Calculated properties

[revTPSS] tetragonal Pt₂Si: lattice constant a = 3.933 Å, length of lattice vector c = 5.918 Å [measured: a = 3.933, c = 5.91 Å]
[HSE06+D3] Sn₃MgCs₂Se₈ (space group P2₁2₁2₁, orthorhombic): theoretical min. direct gap = 2.10 eV [measured: band gap 1.92 eV (orthorhombic)]
[DFT-r2SCAN] InI (space group Cmcm): average volume per atom = 37.8 Å^3/atom [measured: volume 37.20 Å³/atom (diffraction)]
[r2SCAN+D3] OsGe₂ (space group C2/m, monoclinic): average volume per atom = 15.5 Å^3/atom
[PBE0] PtSe₂ (space group P-3m1, trigonal), structure relaxed at the r²SCAN level (remark: it relaxed far from the starting structure): theoretical min. direct gap = 1.86 eV
[DFT-HSE06] InCl₃ (space group C2/m, monoclinic): lattice constant a = 6.520 Å, lattice parameter b = 11.290 Å, length of lattice vector c = 7.095 Å, crystallographic angle β = 106.27 degrees [measured: a = 6.415, b = 11.09, c = 6.292 Å (229.99 K, X-ray diffraction, on the paper's own axes)]
[DFT-HSE06] V₂NaO₄ (space group C2/c, monoclinic): theoretical E_gap = 1.43 eV
[rev-vdW-DF2] crednerite MnCuO₂: average volume per atom = 11.5 Å^3/atom [measured: volume 11.38 Å³/atom (diffraction)]
[LAK] rock-salt YS (space group Fm-3m, cubic): bulk modulus K = 96 GPa [measured: bulk modulus 96.95 GPa (single crystal, from ultrasonic single-crystal elastic constants)]
[HSEsol] rock-salt BaSe (space group Fm-3m): formation enthalpy = -2.31 eV atom⁻¹ [measured: formation enthalpy -89 kcal/mol (298.15 K)]
[revPBE+D3] Fe₂Ca₃Si₃O₁₂ (space group Ia-3d, cubic): theoretical E_gap = 1.05 eV
[r2SCAN+rVV10] PrNi (space group Cmcm): average volume per atom = 21.9 Å^3/atom [measured: volume 22.06 Å³/atom (diffraction)]
[DFT-PBEsol] chalcopyrite InAgS₂: lattice constant a = 5.800 Å, length of lattice vector c = 11.342 Å [measured: a = 5.828, c = 11.19 Å (chalcopyrite, 298 K, low-temperature form)]
[HSEsol] PbFe12O19 (space group P63/mmc): theoretical min. direct gap = 2.97 eV
[revPBE] rutile OsO₂: formation enthalpy = -0.72 eV atom⁻¹ [measured: formation enthalpy -294.6 kJ/mol (tetragonal, 298 K)]
[r2SCANh] W₂BiEuO₉ (space group Pnma, orthorhombic), structure relaxed at the r²SCAN level: theoretical E_gap = 1.73 eV
[PBE+D3] wurtzite BeO (space group P6₃mc, hexagonal): bulk modulus K = 218 GPa [measured: bulk modulus 224.4 GPa (hexagonal, from single-crystal elastic constants)]
[optB86b-vdW] D022 Ni₃V: average volume per atom = 11.0 Å^3/atom [measured: volume 11.14 Å³/atom (diffraction)]
[revTPSS] MnCsBr₃ (space group P6₃/mmc, hexagonal): formation enthalpy = -1.33 eV atom⁻¹
[HSE06+D3] monazite SmPO₄: ε_∞ = 3.20
[r2SCAN0] Cd₂SiO₄ (space group Fddd, orthorhombic): theoretical E_gap = 4.40 eV
[r2SCANh] β-K2SO4-type Tl₂SeO₄: lattice constant a = 8.045 Å, lattice parameter b = 5.863 Å, length of lattice vector c = 11.273 Å [measured: a = 7.939, b = 6.084, c = 10.965 Å (diffraction, on the paper's own axes)]
[DFT-r2SCAN] hexagonal LaBr3 (space group P63/m): formation enthalpy = -2.31 eV atom⁻¹ [measured: formation enthalpy -907.2 kJ/mol]
[BEEF-vdW] 2-MnP₄: lattice constant a = 5.122 Å, lattice parameter b = 5.846 Å, length of lattice vector c = 5.879 Å, unit cell angle ∠(b, c) = 107.34 degrees, crystallographic angle β = 115.86 degrees, unit cell angle ∠(a, b) = 93.74 degrees [measured: a = 5.861, b = 5.104, c = 5.836 Å (diffraction, on the paper's own axes)]